DFT results

Formula; Space group; System; Functional; Remark; Result; experimental value
AlBN2; R3m; at 4.5 gigapascals; DFT (r2SCAN); doubtful; c-axis lattice thermal conductivity at room temperature 43.68 W/m-K; -
F; I4/m; -; HISS; -; computed band-gap energy 8.11 eV; -
Y3HfCu2; P4/mmm; -; PET-OMat-S (machine-learned potential); -; softest optical mode frequency at q = 0 (negative if unstable) 63.16 cm-1; -
Sr3SiO5; P-43m; -; rigid-ion Morse (force field); -; compression modulus 72 GPa; -
WNi2; P6/mmm; -; DFT (PBEsol); -; "second-order elastic constant C13 142.2 GPa; second-order elastic constant C33 579.1 GPa; second-order elastic constant C44 72.97 GPa; Voigt-Reuss-Hill Poisson ratio ν_VRH 0.325; polycrystalline P-wave velocity 5.554 km/s; polycrystalline transverse sound velocity 2.831 km/s"; -
Y6Zn4AlGa; C2/m; -; DFT (r2SCAN); -; ΔEf -0.47 eV atom⁻¹; -
B6P5N; P-62m; -; DFT (r2SCAN); -; computed band-gap energy 0.56 eV; -
L12 Fe3Ga; -; -; DFT (r2SCAN); -; "DOS near EF (about ±0.2 eV) 0.388 states/eV per atom; average vF 3.610 10⁵ m/s; spin polarisation near the Fermi level -42.89 %; maximum local spin moment 2.586 μB"; Fe3Ga (Fm-3m): ordered moment 2.5 μB (for Fe)